[PET-OMat-S+D3(BJ) (machine-learned potential)] trigonal AlBN2 in P3m1, at 4 GPa: V/N = 8.1 Å3/atom
[GGA-PBEsol] hexagonal iron diboride in P6/mmm: V/N = 7.1 Å3/atom [experiment: volume 8.12 Å³/atom (diffraction)]
[PET-MAD-S 1.6+D3(BJ) (machine-learned potential)] trigonal HfSeS in P-3m1: V/N = 23.7 Å3/atom
[r²SCAN] tetragonal ReWO6 in P4/mmm, biaxially strained by +3% in the (110) plane: V/N = 14.1 Å3/atom
[SevenNet-l3i5 (machine-learned potential)] trigonal PdCo2 in P-3m1: V/N = 12.7 Å3/atom
[GGA-PBE] orthorhombic Nb6SiC2N3 in Amm2, -0.8% uniaxial strain parallel to [001]: V/N = 12.1 Å3/atom
[CHGNet 0.3.0 (machine-learned potential)] cubic Cu2Cr6CN in Fm-3m, biaxially strained by +1.2% in the (111) plane: V/N = 11.1 Å3/atom
[PET-OMat-S (machine-learned potential)] orthorhombic Sn2Cu2AgNi3 in Cmmm, biaxially strained by +0.8% in the (100) plane: V/N = 14.4 Å3/atom